Computed values

cubic Ba2CoWS6 in Fm-3m, No. 225, P = 8 GPa
functional: AM05
volume: 19.0 A^3/atom

CdIn2Se2Te2 in C2, +1.5% uniaxial strain along [100]
functional: LDA
volume: 30.6 A^3/atom

hexagonal KSnAs in P6_3mc, No. 186
functional: PBEsol
volume: 31.0 A^3/atom
experiment: volume = 31.13 Å³/atom (diffraction)

WGeSiO6 in P2, at 3 GPa
functional: rev-vdW-DF2
volume: 15.2 A^3/atom